Calculated properties

NaRbP2O6 (space group P1, #1) | r2SCAN+rVV10 | volume: 14.6 Å³/atom
full-Heusler SnVCo2 | r2SCAN | volume: 13.3 Å³/atom; vs experimental value: volume = 13.46 Å³/atom (diffraction)
CaSr3 (space group Pm-3m, #221) | r2SCAN | volume: 53.2 Å³/atom
Zn2Cr3C (space group P4_132, #213) | r2SCAN | volume: 12.1 Å³/atom